Simulation summary

hexagonal La2O2S [P-3m1] by HSE06 → calculated smallest direct gap 4.45 eV
LiCa2Si3 [Fmmm, no. 69] by r2SCAN → calculated electronic band gap 0.0 eV
Ba4AsTe2Br [Cmmm, no. 65] by r2SCAN+rVV10 → compression modulus 30 GPa
lanthanum disilicide [P6/mmm, no. 191] by r2SCAN+rVV10 → density ρ 5.02 g/cm^3, E_hull (compound itself excluded from the hull) 32 meV/atom, E_coh per atom 5.32 eV/atom, electronic DOS g(E_F) 0.69 per eV per atom [expt.: LaSi2 (β): density = 5.1 g/cm³ (X-ray)]
AgPH2 [P3121] by HSE06 → calculated electronic band gap 3.5 eV
CuAg3Zn2 [C2/m, no. 12] by r2SCAN → mean atomic volume 15 Å^3/atom
rhombohedral yttrium oxide chloride by HSEsol → mean atomic volume 20 Å^3/atom [expt.: YOCl (P4/nmm): volume = 16.75 Å³/atom (diffraction)]
Li2Ru4Ga2Al3 [I4/mmm], (001) surface by r2SCAN+rVV10 → O adsorption energy with the functional used in this calculation -2.26 eV, adsorption energy of H2O calculated with this run's functional -0.70 eV, E_ads(O) − E_ads(H2O) (functional of the try) -1.56 eV
BaNb2O6 [Pbam], (120) surface by r2SCAN → γ_surf 0.8 J m⁻²
Ge17Se2 [P-3m1, no. 164] by r2SCAN+rVV10 → elastic shear modulus 45 GPa, elastic modulus 112 GPa
Cu6C5N [P3m1, no. 156] by r2SCAN+rVV10 → site magnetic moment (max.) 0.07 μ_B, saturation magnetic polarisation J_s 0.02 T, modulus of the electron spin polarization P(E_F) 29 %, energy advantage of parallel spin alignment over the best alternative arrangement 4.4 meV per magnetic atom
HgCdGeS4 [Pc] by HSE06+D3 → calculated electronic band gap 2.7 eV
Sr4Bi6O13 [Amm2] by a learned potential, on slabs that it relaxed and DFT didn't → mean surface energy γ of the equilibrium morphology (slabs relaxed by ML force field, not by DFT) 0.59 J m⁻², surface area share of the dominant form in the equilibrium morphology (slabs relaxed by ML potential, not DFT) 38 %, Wulff shape flatness (MLIP-relaxed slabs, no DFT relaxation) 1.26, elongation of the Wulff polyhedron based on surface slabs relaxed by a machine-learned force field instead of DFT 1.17, Wulff shape sphericity (MLIP-relaxed slabs, no DFT relaxation) 0.88
cadmium metagermanate ilmenite by r2SCAN → magnetic moment per atom 0.0 μB per atom
BaZr9C6O6 [C2/m, no. 12] by r2SCAN → heat of formation -2.1 eV/atom
BaYPt4 [F-43m, no. 216] by r2SCAN → heat of formation -0.9 eV/atom
Tl2HgCdInTa3O14 [C2/c, no. 15] by r2SCAN+rVV10 → density ρ 9.40 g/cm^3, E_hull (compound itself excluded from the hull) 12 meV/atom, E_coh per atom 5.48 eV/atom
Na3Sc8Zr3S16 (10-12) [P6_3/mmc, no. 194] by r2SCAN (remark: perhaps lowered by a distortion) → γ_surf 0.7 J m⁻²
KInGe4Se8S2 [I-4, no. 82] by the study of doping limits (r2SCAN+rVV10, against HSE06's band edges) → p-type Fermi level limit above E_v 1.32 eV, E_C − E_F at the n-type doping limit 1.08 eV, lower of the two doping limits, each measured into the gap from its band edge 1.08 eV
CaCuN [P4_2/mmc, no. 131] by r2SCAN → density ρ 4.30 g/cm^3, E_hull (compound itself excluded from the hull) -62 meV/atom, E_coh per atom 4.25 eV/atom
Ag4Mg8ZnAl3Te16 [P-4m2] by r2SCAN → elastic shear modulus 11 GPa, elastic modulus 30 GPa
Ni2PtGa3 [P6/mmm], (10-10) surface, no spin by r2SCAN → vacuum work function 4.3 eV
TiNb2S6 [P-3m1, no. 164] by r2SCAN+rVV10 → mean atomic volume 19 Å^3/atom
Mo3ZnSi5 [P3_221, no. 154] by r2SCAN → mean atomic volume 14 Å^3/atom